Bi₂O₂Se (I4/mmm), biaxially strained by -3% in the (110) plane; PBEsol+D3; V/N 17.7 A^3/atom [measured: unstrained Bi2O2Se (I4/mmm): volume 18.49 Å³/atom (diffraction)]